orthorhombic BaCaNF (#59) | HSE06 hybrid DFT | formation energy: -1.90 eV/atom
monoclinic SbO(AsO4) (#15) | r2SCAN+rVV10 | formation energy: -1.43 eV/atom
LiBaMgInSe4 (I-4) | DD-RSH-CAM with spin-orbit coupling | calculated excess of the least direct gap over the band gap by DD-RSH-CAM: 0.00 eV
trigonal MgBe4N3 (#164), no spin | r2SCAN meta-GGA | formation energy: -1.01 eV/atom
Y3Pd3Ga8 (Immm), (112) surface | r2SCAN meta-GGA | work function: 3.88 eV
cubic Fe3Ni4Al8 (#221) | r2SCAN meta-GGA | largest atomic moment: 1.87 μB | magnetisation: 0.06 T | size of the spin polarisation at Fermi level: 25 % | lead of parallel spins over the best other order: -69 meV per magnetic atom
MgPdBi (P63/mmc), (10-11) surface, another cut | r2SCAN+rVV10 (remark: perhaps lowered by a distortion) | surface energy: 0.69 J/m2
cubic TaIrCuGa (#216) | r2SCAN meta-GGA | density: 14.43 g/cm³ | cohesive energy: 5.84 eV/atom
tetragonal Zr4MoGe3 (#140) | r2SCAN meta-GGA | volume: 18.5 Å³/atom
orthorhombic CdPdSn2O6 (#65), (021) facet | r2SCAN+rVV10 | ionization energy: 5.26 eV
tetragonal ordered Sn0.025Ge0.625Si0.35 (#81), (101) facet | r2SCAN meta-GGA | surface energy: 1.25 J/m2
rhombohedral K12BiNb3O16 (#160), neutral O vacancy defect | r2SCAN meta-GGA | change of the net moment by a vacancy: 0.00 μB
cubic PbV2O7 (#205) | r2SCAN meta-GGA | shear modulus: 21 GPa | Young's modulus: 56 GPa
Zn11Mn6Fe6O32 (R32) | r2SCAN+U | shear modulus: 70 GPa | Young's modulus: 185 GPa
(SF6)(F2) (P-1) | HSE06 hybrid DFT | calculated band gap: 6.95 eV
Sn5O6 (P21), (711) surface | r2SCAN meta-GGA (remark: may be polar) | surface energy: 0.38 J/m2
monoclinic AgHf2Te4 (#10) | r2SCAN+rVV10 | density: 8.27 g/cm³ | energy above competing phases: 99 meV/atom | cohesive energy: 4.54 eV/atom | states at Fermi level: 0.38 per eV per atom
KH2PO4 (Fdd2), (210) surface | r2SCAN meta-GGA | surface energy: 0.35 J/m2
CsRu2Ir2Ga2As2 (P-4m2), (001) surface | r2SCAN meta-GGA | surface energy: 0.33 J/m2
orthorhombic CsBeSbSiTe2 (#17) | HSE06+D3 | calculated band gap: 0.00 eV
tetragonal MnNi2CdSb2 (#122), (111) facet | r2SCAN meta-GGA | surface energy: 1.06 J/m2
(NO)2(S2O7) (C2/c), start: HSE06 | GW (G₀W₀@HSE06) | calculated band gap: 5.12 eV
monoclinic Mg4HgAl2Se8 (#3) | derived from HSE06, and from the study of doping limits (r2SCAN, against HSE06's band edges) | span between the two doping limits: 0.56 eV
tetragonal Zr3Ta2Ga3C (#123) | r2SCAN meta-GGA | calculated band gap: 0.00 eV
monoclinic PdIn2I8 (#12) | DD-r2SCANH with spin-orbit coupling | calculated band gap: 2.21 eV
KNaCdTe2 (Pnma) | r2SCAN+rVV10 | net magnetic moment: 0.00 μB/atom
triclinic Cu8Cd15In8BPS31 (#1) | r2SCANh | calculated band gap: 1.26 eV
Si3N4 (C2/m) | r2SCAN meta-GGA | bulk modulus: 104 GPa; vs expt.: Si3N4 (P63/m): bulk modulus = 270 GPa (equation of state)
HfAl4C4 (P3m1), neutral Al vacancy | r2SCAN meta-GGA | change of the net moment by a vacancy: 0.00 μB
Ca2La2MgC9 (Pn-3m) | r2SCAN meta-GGA | net magnetic moment: 0.00 μB/atom
orthorhombic KCaSF (#62), (101) facet | r2SCAN meta-GGA | surface energy: 0.36 J/m2
Ca2AgAsSe (P-6m2) | the RPA on formation and cohesion (on r2SCAN's orbitals) (remark: from grey As) | formation energy by the RPA: -1.32 eV per atom